Computed values

6H-silicon carbide (P6₃mc), biaxially strained by +1.2% in the (11-20) plane; GFN1-xTB (tight binding); cell volume per atom: 11.5 A^3/atom; vs experimental value: unstrained SiC (6-layer polytype, P63mc): volume 10.36 Å³/atom (diffraction)